Calculated properties

In₂CaC₂ [P2/m, monoclinic]; DFT-PBEsol; density of states within about 0.2 eV of the Fermi energy: 0.270 states/eV per atom
YLaO₃ [P3m1, trigonal]; rSCAN; effective mass of electrons: 1.01 m_e
BiCs₃ [Fm3̄m, cubic]; DFT-PBEsol; density: 5.200 g cm⁻³; avg. NN distance rNN: 3.979 Å; a: 9.190 Å; avg. NN distance at the Cs site (8 neighbors): 3.979 Å [experiment: density 4.92 g/cm³ (β), a = 9.31 Å (powder, X-ray diffraction)]
PtK₂C₂ [P3̄m1, trigonal]; DFT-PBEsol; volume: 23.3 Å3/atom
WNbO4 [Pmmm]; DFT-PBE; calculated electronic band gap: 0.00 eV
SiS₂ [P6₃/mmc, hexagonal]; DFT-r2SCAN; density of states within about 0.2 eV of the Fermi energy: 0.086 states/eV per atom
ordered AlP₀.₅Sb₀.₅ [R3m, rhombohedral], -1.6% equibiaxial strain in (0001); PET-MAD-S 1.6 (machine-learned potential); strain energy: 5.369 meV atom⁻¹; average in-plane stress (tensile positive): -2.198 GPa
AgAl [R3̄m, rhombohedral]; DFT-r2SCAN; density: 6.834 g cm⁻³; avg. NN distance rNN: 2.790 Å; a: 2.916 Å; c lattice constant: 13.35 Å; avg. NN distance at the Ag site (12 neighbors): 2.853 Å
W₂NbSi₆ [Fmmm, orthorhombic], uniaxial [001] strain of +1%; DFT-PBEsol; maximum first-shell W–neighbour separation r_max: 2.660 Å; average lateral strain: -0.122 %
Nb2O5 [Pmmn], +2% uniaxial strain along [001], other dimensions held; DFT-PBEsol; strain energy: 3.792 meV atom⁻¹; uniaxial stress (tension positive): 4.006 GPa
rocksalt NbC; DFT-PBEsol; volume: 11.2 Å3/atom [experiment: volume 11.16 Å³/atom (diffraction)]
AgAlTe2 [I-42d]; PBE+SOC; directional harmonic mean hole mass ⟨1/mh*⟩⁻¹: 0.181 m_e
VHfO₄ [P4/mmm, tetragonal]; DFT-r2SCAN; density of states within about 0.2 eV of the Fermi energy: 0.135 states/eV per atom; spin polarisation near the Fermi level: 99.83 %; highest spin magnetic moment among all atomic sites: 1.105 μ_B
TiSnSr₂O₆ [Pmm2, orthorhombic]; revPBE; ΔEf: -2.54 eV atom⁻¹
Al₅NP₃As [Imm2, orthorhombic]; GFN1-xTB (tight binding) (remark: without LO-TO splitting); ω_max(Γ): 438 1/cm
VWO₄ [Cmmm, orthorhombic], uniaxial [100] strain of -2.4%; WC; volume: 10.4 Å3/atom